First-principles data

Calculations on cubic AgTeF6 in Fm-3m (biaxially strained by +2.4% in the (111) plane) with r²SCAN (remark: without LO-TO splitting) yield a highest Γ-point phonon frequency of 459 1/cm.
Calculations on trigonal In2Al2PSb3 in P3m1 (keeping the In2Ga2PSb3 lattice) with r²SCAN (remark: without LO-TO splitting) yield a highest Γ-point phonon frequency of 413 1/cm.
As measured, unstrained ZrC (Fm-3m) has a zone-centre TO phonon of 13 THz (zone-centre optical mode, TO and LO not distinguished). With rev-vdW-DF2, we obtain for rock-salt zirconium monocarbide in Fm-3m (+1% axial strain in the [111] direction) (remark: without LO-TO splitting) a highest Γ-point phonon frequency of 427 1/cm.
Calculations on orthorhombic NbW3 in Immm (at a pressure of 8 GPa) with BLYP (remark: without LO-TO splitting) yield a highest Γ-point phonon frequency of 251 1/cm.
Calculations on rhombohedral TiV2MoO6 in R3 (biaxially strained by +2.4% in the (11-20) plane) with r²SCAN (remark: doubtful; without LO-TO splitting) yield a highest Γ-point phonon frequency of 599 1/cm.
Calculations on hexagonal Ba3B2Ti3O12 in P-62m (biaxially strained by +1.6% in the (0001) plane) with r²SCAN (remark: without LO-TO splitting) yield a highest Γ-point phonon frequency of 1293 1/cm.
With PBEsol, we obtain for orthorhombic AgRhGeS4 in Imma (remark: without LO-TO splitting) a highest Γ-point phonon frequency of 410 1/cm.
With HSE06, we obtain for tetragonal PdIn2 in I4/mcm (biaxially strained by -0.8% in the (100) plane) (remark: without LO-TO splitting) a highest Γ-point phonon frequency of 197 1/cm.
Calculations on rhombohedral Ga4Al3PAs6 in R3m with MACE-MPA-0 (machine-learned potential) (remark: without LO-TO splitting) yield a highest Γ-point phonon frequency of 377 1/cm.
Calculations on trigonal Cd4Zn2Se5Te in P3m1 (at a pressure of 1 GPa) with PBEsol (remark: without LO-TO splitting) yield a highest Γ-point phonon frequency of 221 1/cm.
Measurements on unstrained NiWO4 (monoclinic wolframite, P2/c) find a highest zone-centre phonon of 892 cm⁻¹ (single crystal, 300 K, polarized Raman scattering). With HSE06, we obtain for monoclinic nickel(II) tungstate (+1.5% biaxial strain in (010), no Poisson relaxation) (remark: not the ground state; without LO-TO splitting) a highest Γ-point phonon frequency of 896 1/cm.
Calculations on In3Ga2P4Sb in R3m with PBEsol (remark: without LO-TO splitting) yield a highest Γ-point phonon frequency of 351 1/cm.
With HSEsol, we obtain for tetragonal LaAgZnGa2 in I-4m2 (remark: without LO-TO splitting) a highest Γ-point phonon frequency of 230 1/cm.
With r²SCAN, we obtain for BeCd4S5 in I-4m2 (remark: without LO-TO splitting) a highest Γ-point phonon frequency of 507 1/cm.
Calculations on hexagonal zirconium digermanide in P6_222 with PBEsol (remark: without LO-TO splitting) yield a highest Γ-point phonon frequency of 237 1/cm.
With PBEsol, we obtain for orthorhombic iron monoboride in Cmcm (+2.25% shear deformation between [100] and [001]) (remark: without LO-TO splitting) a highest Γ-point phonon frequency of 747 1/cm.
When ScN (Fm-3m) is measured, the highest zone-centre phonon is 340.7 cm⁻¹ (film, spectroscopic ellipsometry). Calculations on rock-salt scandium mononitride (biaxially strained by +3% in the (110) plane) with optB88-vdW (remark: without LO-TO splitting) yield a highest Γ-point phonon frequency of 260 1/cm.
With SevenNet-0 (machine-learned potential), we obtain for Cd2Au3Si in R-3m (remark: doubtful: it relaxed to a cell whose proportions differ from the given one's by over 8%; without LO-TO splitting) a highest Γ-point phonon frequency of 294 1/cm.
Calculations on tetragonal cobalt disilicide in I4/mcm (at a pressure of 3 GPa) with GFN1-xTB (tight binding) (remark: without LO-TO splitting) yield a highest Γ-point phonon frequency of 387 1/cm.
With PET-OMat-S (machine-learned potential), we obtain for BaZn3Al in I4mm (remark: without LO-TO splitting) a highest Γ-point phonon frequency of 227 1/cm.
In the lab, unstrained MoS2 (P63/mmc) shows a highest zone-centre phonon of 470 cm⁻¹ (300 K, infrared reflectivity). With LDA, we obtain for 3R-molybdenum disulphide in R3m (+2% [1-100] uniaxial strain, lateral dimensions fixed) (remark: without LO-TO splitting) a highest Γ-point phonon frequency of 466 1/cm.
Calculations on rhombohedral Ag2CaSnCl6 in R3 with PBEsol (remark: without LO-TO splitting) yield a highest Γ-point phonon frequency of 229 1/cm.
With SevenNet-0 (machine-learned potential), we obtain for Sr2BiH2 in I4/mmm (remark: doubtful: it relaxed to a cell whose proportions differ from the given one's by over 8%; without LO-TO splitting) a highest Γ-point phonon frequency of 953 1/cm.
With HISS, we obtain for Hf2V3Mn in R-3m (remark: without LO-TO splitting) a highest Γ-point phonon frequency of 304 1/cm.
Calculations on ScGaN2 in R3m with PBEsol (remark: without LO-TO splitting) yield a highest Γ-point phonon frequency of 688 1/cm.
Calculations on cubic Ba2ZrNbO6 in Fm-3m with PBEsol (remark: without LO-TO splitting) yield a highest Γ-point phonon frequency of 755 1/cm.
With HISS, we obtain for tetragonal ScRhPt2 in P4/mmm (+2% [100] uniaxial strain, lateral dimensions fixed) (remark: without LO-TO splitting) a highest Γ-point phonon frequency of 242 1/cm.
With r²SCAN, we obtain for tetragonal Ga2Al2B3P7 in I-4m2 (remark: without LO-TO splitting) a highest Γ-point phonon frequency of 675 1/cm.
With PBEsol, we obtain for tetragonal HgZnSe2 in P-4m2 (at a pressure of 1.5 GPa) (remark: without LO-TO splitting) a highest Γ-point phonon frequency of 216 1/cm.
Calculations on orthorhombic Cu2CdSiS2Te2 in Fmm2 with PBEsol (remark: without LO-TO splitting) yield a highest Γ-point phonon frequency of 426 1/cm.
In experiments on unstrained LuVO4 (I41/amd), the highest zone-centre phonon is 899 cm⁻¹ (Raman). With HSE06, we obtain for zircon-type lutetium orthovanadate in I4_1/amd (biaxially strained by +1.6% in the (001) plane) (remark: without LO-TO splitting) a highest Γ-point phonon frequency of 928 1/cm.
With r²SCAN, we obtain for Tl2HgSiSe4 in I-42m (+2.4% shear strain between [110] and [001]) (remark: without LO-TO splitting) a highest Γ-point phonon frequency of 396 1/cm.